Calculated properties

diamond cubic elemental silicon (space group Fd-3m, no. 227) was studied in DFT (PBEsol), where its volume equals 20.1 Å³/atom. Measurements on Si (Fd-3m) find a volume of 20.02 Å³/atom (298 K, diffraction).
Within DFT (PBEsol), shandite-type Ni3Sn2S2 (space group R-3m, no. 166) (at p = 20 GPa) is found to have a volume of 13.6 Å³/atom. Experiment gives Ni3Sn2S2 (R-3m) at ambient pressure a volume of 16.19 Å³/atom (diffraction).
Within PET-MAD-S 1.6+D3(BJ) (machine-learned potential), trigonal In2Ga2S2TeSe (space group P31m, no. 157) is found to have a volume of 26.8 Å³/atom.
Within GFN1-xTB (tight binding), trigonal InGaPAs (space group P3m1, no. 156) (ε_biax = +2.4% in the (0001) plane) is found to have a volume of 25.2 Å³/atom.
cubic metallic silver (space group Fm-3m, no. 225) was studied in EAM (force field), where its volume equals 17.1 Å³/atom. Experimentally, Ag (Fm-3m) has a volume of 17.06 Å³/atom (diffraction).
inverse Heusler Mn2CoGe (space group F-43m, no. 216) was studied in DFT (PBEsol) (remark: doubtful), where its volume equals 11.3 Å³/atom.
Within DFT (PBEsol), monoclinic In3Sn (space group C2/m, no. 12) is found to have a volume of 25.9 Å³/atom.
Within DFT (PBEsol), rock-salt zirconium(III) nitride is found to have a volume of 11.7 Å³/atom. Experiment gives it a volume of 11.99 Å³/atom (diffraction).
alpha-elemental boron (space group R-3m, no. 166) was studied in PET-OMAD-S (machine-learned potential), where its volume equals 7.2 Å³/atom. In experiments on B (R-3m), the volume is 7.32 Å³/atom (diffraction).
Within DFT-LDA, orthorhombic GaAl2N2As (space group Imm2, no. 44) is found to have a volume of 13.4 Å³/atom.
Within GFN1-xTB (tight binding), orthorhombic Al4PAs2Sb (space group Pmm2, no. 25) is found to have a volume of 22.3 Å³/atom.
monoclinic BiSbS3 (space group C2, no. 5) was studied in PET-OMAD-S (machine-learned potential) (remark: doubtful: it relaxed to a cell whose proportions differ from the given one's by over 8%), where its volume equals 24.5 Å³/atom.